Calculated properties

| formula | symmetry | system | functional | calculated band gap [eV] | experiment |
|---|---|---|---|---|---|
| CuCo2Nb3 | P-3m1 | +2% uniaxial strain along [11-20] | r²SCAN+rVV10 | 0.00 | - |
| Bi2LaO4Cl | P4/mmm | - | DFT-HSE06 | 2.23 | Bi2LaO4Cl (P21/c): band gap = 2.79 eV (powder, optical absorption edge) |
| Al6TiLu | P4/mmm | - | DFT-HSE06 | 0.00 | - |
| stibnite-type Bi2S3 | - | -2.4% uniaxial strain along [001], other dimensions held | rVV10 | 1.16 | unstrained Bi2S3 (Pnma): band gap = 1.3 eV (298 K) |
| ThO2 | Fm-3m | -2.25% uniaxial strain along [111] | RS-DDH | 6.50 | unstrained ThO2 (Fm-3m): band gap = 5.75 eV |
| AlAs | P42/mnm | - | sX-LDA | 1.76 | AlAs (F-43m): band gap = 2.2 eV (0 K) |
| RbTlPdF3Br | Pm | +1% biaxial strain in the (001) plane | GW (G0W0 from HSE06) | 4.89 | - |
| CdNaRbO2 | C2/m | - | rev-vdW-DF2 | 1.13 | - |
| Ca2AsF | Pmmn | on the lattice of Ca2PF | DFT-PBEsol | 0.77 | - |
| SrH2S2 | P-3m1 | - | r²SCAN+D3(BJ) | 3.85 | - |
| YLiI4 | C2/m | - | r²SCAN+D3(BJ) | 2.52 | - |
| AlYN2 | P3m1 | -1.5% biaxial strain in the (10-10) plane, other dimensions held | DFT-PBEsol | 1.85 | - |
| ordered Ba0.25Ca0.75S | Cmmm | - | CAM-B3LYP | 6.11 | - |
| Bi2Ba3Se6 | R-3m | - | DFT-HSE06 | 1.00 | - |
| Mg2Pt | I4/mcm | on the lattice of Mg2Ni | TPSS | 0.00 | - |
| Al2ZnB6 | P6/mmm | on the lattice of MgAl2B6 | optB86b-vdW | 0.00 | - |
| SeP2O6F2 | P-3 | - | HSE06+D3 | 5.14 | - |
| RbTl2NbSe4 | I-42m | at 3 GPa | DFT-PBEsol | 1.37 | - |
| HfRh | Cmcm | - | r²SCAN-L | 0.00 | HfRh (phase not stated): band gap = 0 eV (a metal, no gap) |
| Pt2W | I4/mmm | - | DFT-HSE06 | 0.00 | - |
| GaCaGeH | P3m1 | on the lattice of CaAlGeH | DFT-HSE06 | 0.89 | - |
| TaLaBa2O6 | R-3 | - | HSEsol | 5.05 | - |
| Ga3InP2Sb2 | P-4m2 | - | GW (G0W0 from r²SCAN) | 0.87 | - |
| BeCdO2 | I-42d | at 6 GPa | N12-SX | 3.11 | - |